First-principles data

When Zr6C4NO (C2/m) is calculated with MACE-MPA-0 (machine-learned potential), the shear modulus (Hill average) is 161.8 GPa, the Young's modulus (Hill average) is 398.9 GPa, the highest zone-centre vibration of the computed cell is 616.7 cm⁻¹, the energy of mixing from Zr6C5O and Zr6N5O in the C2/m structure is -31.14 meV/atom, the Poisson's ratio (Hill average) is 0.233 and the longitudinal speed of sound in a polycrystal is 8.310 km/s.
We ran PET-OMat-S+D3(BJ) (machine-learned potential) on SnPt3S4Se4 (Cm) and found that its shear modulus (Hill average) is 26.27 GPa, its Young's modulus (Hill average) is 66.34 GPa and its Poisson's ratio (Hill average) is 0.263.
When NbCoPb (F-43m) is calculated with r2SCAN meta-GGA, the shear modulus (Hill average) is 67.67 GPa, the Young's modulus (Hill average) is 177.4 GPa, the elastic constant C11 is 287.5 GPa, the elastic constant C12 is 91.10 GPa, the elastic constant C44 is 52.53 GPa and the Poisson's ratio (Hill average) is 0.311.
We ran rVV10 on SiSbSe3 (R-3) and found that its shear modulus (Hill average) is 14.74 GPa, its Young's modulus (Hill average) is 38.10 GPa, its elastic constant C11 is 75.02 GPa, its elastic constant C12 is 28.55 GPa and its elastic constant C13 is 15.40 GPa.
When zircon-type YbAsO4 is calculated with MACE-MPA-0 (machine-learned potential), the shear modulus (Hill average) is 18.80 GPa, the Young's modulus (Hill average) is 52.64 GPa, the elastic constant C11 is 126.0 GPa, the elastic constant C12 is 55.95 GPa, the elastic constant C13 is 61.09 GPa and the elastic constant C33 is 195.2 GPa.
When Al2Y6C (Fm-3m) is calculated with PET-OMat-S (machine-learned potential), the shear modulus (Hill average) is 42.70 GPa, the Young's modulus (Hill average) is 102.5 GPa, the elastic constant C11 is 106.3 GPa, the elastic constant C12 is 32.09 GPa, the elastic constant C44 is 46.90 GPa and the Poisson's ratio (Hill average) is 0.200.
When Al2Ga2Ag3CuTe8 (C2) is calculated with PET-OMAD-S (machine-learned potential), the shear modulus (Hill average) is 18.05 GPa, the Young's modulus (Hill average) is 48.20 GPa, the highest zone-centre vibration of the computed cell is 306.2 cm⁻¹, the energy of mixing from Cu2GaAlTe4 and Ag2GaAlTe4 in the I-42m structure is 3.454 meV/atom, the Poisson's ratio (Hill average) is 0.335 and the longitudinal speed of sound in a polycrystal is 3.582 km/s.
We ran MACE-MPA-0 (machine-learned potential) on Pd2PtCo3 (P3m1) and found that its shear modulus (Hill average) is 84.83 GPa, its Young's modulus (Hill average) is 222.4 GPa, its elastic constant C11 is 336.9 GPa, its elastic constant C12 is 144.3 GPa, its elastic constant C13 is 115.4 GPa and its elastic constant C33 is 341.9 GPa.
When Sb4TeSe3Br4 (P3m1) is calculated with HSE06+D3, the shear modulus (Hill average) is 8.42 GPa, the Young's modulus (Hill average) is 21.39 GPa, the elastic constant C11 is 41.98 GPa, the elastic constant C12 is 14.34 GPa, the elastic constant C13 is 6.72 GPa and the elastic constant C33 is 16.99 GPa.
We ran MACE-MPA-0 (machine-learned potential) on BiSnIn2Cu4 (Pmm2) and found that its shear modulus (Hill average) is 19.23 GPa, its Young's modulus (Hill average) is 52.51 GPa, its highest zone-centre vibration of the computed cell is 202.0 cm⁻¹, its energy of mixing from Cu4Sn3Bi and Cu4In3Bi in the Pmm2 structure is -3.530 meV/atom, its Poisson's ratio (Hill average) is 0.365 and its longitudinal speed of sound in a polycrystal is 3.268 km/s.
When GaInAsP (P1) is calculated with MACE-MPA-0 (machine-learned potential), the shear modulus (Hill average) is 15.04 GPa, the Young's modulus (Hill average) is 41.36 GPa, the energy of mixing from InGaP2 and InGaAs2 in the Cmmm structure is -7.156 meV/atom, the Poisson's ratio (Hill average) is 0.375, the Vickers hardness (empirical estimate) is 2.271 GPa and the longitudinal speed of sound in a polycrystal is 4.061 km/s.
We ran SevenNet-0 (machine-learned potential) on AlYO3 (Pnma) and found that its shear modulus (Hill average) is 98.62 GPa, its Young's modulus (Hill average) is 251.4 GPa, its Poisson's ratio (Hill average) is 0.275, its longitudinal speed of sound in a polycrystal is 7.820 km/s, its transverse speed of sound in a polycrystal is 4.359 km/s and its elastic Debye temperature is 660.1 K. Experiment gives it a longitudinal speed of sound of 8.127 km/s (isotropic value from measured K) and a transverse speed of sound of 4.57 km/s (perovskite structure, polycrystal).
When Al2Co3Ti2 (R3m) is calculated with EAM (force field) (remark: doubtful: it relaxed to a cell whose proportions differ from the given one's by over 8%), the shear modulus (Hill average) is 46.06 GPa, the Young's modulus (Hill average) is 121.8 GPa, the elastic constant C11 is 193.5 GPa, the elastic constant C12 is 85.31 GPa, the elastic constant C13 is 68.27 GPa and the elastic constant C33 is 195.9 GPa.
When AuNi4Sc (F-43m) is calculated with MACE-MPA-0 (machine-learned potential), the shear modulus (Hill average) is 73.63 GPa, the Young's modulus (Hill average) is 191.3 GPa, the elastic constant C11 is 247.0 GPa, the elastic constant C12 is 114.9 GPa, the elastic constant C44 is 79.17 GPa and the Poisson's ratio (Hill average) is 0.299.
When ZrSiO4 (Pmn21) is calculated with DFT (PBEsol), the shear modulus (Hill average) is 52.23 GPa, the Young's modulus (Hill average) is 125.1 GPa, the Poisson's ratio (Hill average) is 0.197, the longitudinal speed of sound in a polycrystal is 5.463 km/s, the transverse speed of sound in a polycrystal is 3.354 km/s and the elastic Debye temperature is 496.7 K. In the lab, ZrSiO4 (phase not stated) shows a Poisson's ratio of 0.25 (298 K). In the lab, ZrSiO4 (zircon, I41/amd) shows a shear modulus of 109 GPa (single crystal, 298 K, isotropic average, nonmetamict), a Young's modulus of 165 GPa (ceramic, 298 K) and a Debye temperature of 725 K (from elastic constants set iii). In the lab, ZrSiO4 (zircon, metamict) shows a longitudinal speed of sound of 8.308 km/s (single crystal, 298 K, metamict (radiation-damaged), Hill average from single-crystal elastic constants, ultrasonic pulse) and a transverse speed of sound of 4.479 km/s (single crystal, 298 K, metamict (radiation-damaged), Hill average from single-crystal elastic constants, ultrasonic pulse).
We ran PET-OMAD-S (machine-learned potential) on Ga2AlCu4BS8 (C2) and found that its shear modulus (Hill average) is 38.88 GPa, its Young's modulus (Hill average) is 102.0 GPa, its highest zone-centre vibration of the computed cell is 582.5 cm⁻¹, its energy of mixing from Cu2AlGaS4 and Cu2GaBS4 in the I-4 structure is 15.83 meV/atom, its Poisson's ratio (Hill average) is 0.312 and its longitudinal speed of sound in a polycrystal is 5.822 km/s.